Calculated properties

GGA-PBEsol gives Na4ZnSb2 (R-3m) an atomic volume of 32 A^3/atom.
GGA-PBEsol gives monoclinic CrLa₂MoO₈ (C2, No. 5) (uniaxial strain ∥ [001]: +1%) a longest Mo–neighbour distance in the first coordination sphere of 1.805 Å and an average Poisson strain of -0.289 %.
r2SCAN+D3(BJ) predicts that rhombohedral BCdCl₂CsO₃Zn (R3, No. 146) has an atomic volume of 25 A^3/atom.
HSE06 predicts that cubic RhZn (Pm-3m, No. 221) (lattice parameters set to RhAl values) has a theoretical electronic band gap of 0.0 eV.
HSE06 predicts that rhombohedral AsIn₄NP₂ (R3m, No. 160) (8 GPa) has an atomic volume of 22 A^3/atom.
PET-OMat-S+D3(BJ) (machine-learned potential) predicts that GaAl4Sb5 (Cm) has a ΔHf of -0.1 eV/atom.
TM gives rhombohedral NbS₃V₂ (R32, No. 155) a DOS within ~0.4 eV of EF of 0.753 states/eV per atom and an energy of mixing ΔE_mix (reference states: NbS and VS, both in space group P-6m2) of 23.22 meV/atom.
GGA-PBEsol gives monoclinic AsPbSbZn (Cc, No. 9) a lowest zone-centre optic mode frequency (negative when imaginary) of 37.73 cm⁻¹.
HSE06+D3(BJ) predicts that trigonal MoS₃SnTe (P3m1, No. 156) has a bulk modulus of 44 GPa.
LDA predicts that cubic MnPb₄ (Im-3m, No. 229) has an atomic volume of 27 A^3/atom.
HSE06+D3(BJ) predicts that SnPt2Se6 (P-3m1) (+1.5% biaxial strain in the (0001) plane, other dimensions held) has a theoretical electronic band gap of 0.0 eV.
LDA gives MgCN2 (R-3m) (-2.4% uniaxial strain along [11-20]) a theoretical smallest valence-to-conduction band gap at the same k-point of 4.370 eV.
HSE06 predicts that tetragonal Pb₃Se₄Sn (P4/mmm, No. 123) has a theoretical electronic band gap of 0.2 eV.
MS2 predicts that orthorhombic Al₂NP (Pmn2₁, No. 31) (6 GPa) has a theoretical smallest valence-to-conduction band gap at the same k-point of 0.688 eV.
BEEF-vdW predicts that hexagonal SeTe₂ (P6₃mc, No. 186) (6 GPa) has a lowest zone-centre optic mode frequency (negative when imaginary) of 32.73 cm⁻¹.
r²SCAN gives trigonal As₂In₄NP (P3m1, No. 156) a lowest zone-centre optic mode frequency (negative when imaginary) of 34.78 cm⁻¹.
r2SCAN+D4 predicts that orthorhombic AlCuSeTe (I2₁2₁2₁, No. 24) has a ΔHf of -0.5 eV/atom.
HSE06 gives In2GaAlAs4 (Cm) a theoretical electronic band gap of 1.0 eV.
HISS predicts that orthorhombic HgSeTe₂Zn₂ (Imm2, No. 44) has a bulk modulus of 53 GPa.
PET-OMat-S (machine-learned potential) gives orthorhombic Ca₂Ge₃Mn₄Pb (Amm2, No. 38) (lattice parameters set to Ba₂Mn₄PbGe₃ values) (remark: doubtful: it relaxed to a cell whose proportions differ from the given one's by over 8%) a lowest zone-centre optic mode frequency (negative when imaginary) of 44.03 cm⁻¹.
DD-r2SCANH gives orthorhombic BiInO₃ (Pna2₁, No. 33) ((001) in-plane biaxial strain of +1.2%) a theoretical electronic band gap of 4.7 eV.
vdW-DF-cx gives trigonal CrFe₂Ir₉ (P-3m1, No. 164) (remark: doubtful: it includes the strain energy of another functional's geometry) a ΔHf of -0.1 eV/atom.
HSE06 predicts that tetragonal Ca₃GaZn₂ (P4/mmm, No. 123) ((100) in-plane biaxial strain of -0.5%) has a theoretical electronic band gap of 0.0 eV.
GGA-PBEsol gives rhombohedral ordered In₀.₇₅Al₀.₂₅As₀.₇₅Sb₀.₂₅ (R3m, No. 160) an atomic volume of 28 A^3/atom.
HSE06+D3(BJ) predicts that VTe2 (P63mc) (remark: doubtful) has an atomic volume of 24 A^3/atom. Experimentally, VTe2 (C2/m) has a volume of 24.47 Å³/atom (diffraction).
HSE06 gives YScNb2Ge2 (P4mm) a theoretical electronic band gap of 0.0 eV.
GGA-PBEsol predicts that monoclinic ordered PbCdS₁.₅Te₀.₅ (Pm, No. 6) (uniaxial [010] strain of +4.5%, laterally clamped) has a theoretical electronic band gap of 0.9 eV.
r²SCAN predicts that orthorhombic ordered Mg₀.₅Zn₀.₅Sc (Cmmm, No. 65) has a theoretical electronic band gap of 0.0 eV.
r²SCAN predicts that tetragonal Ca₃O₄Zn (I4/mmm, No. 139) has an atomic volume of 13 A^3/atom.
SevenNet-0 (machine-learned potential) gives AgCuSi (P-6m2) (remark: doubtful: it relaxed to a cell whose proportions differ from the given one's by over 8%; without LO-TO splitting) an ω_max(Γ) of 284 cm⁻¹.
BEEF-vdW predicts that HfTiCSb (P63mc) has a DOS within ~0.2 eV of EF of 0.598 states/eV per atom.
HSE06 gives tetragonal CuHfZr₂ (P4/mmm, No. 123) a theoretical electronic band gap of 0.0 eV.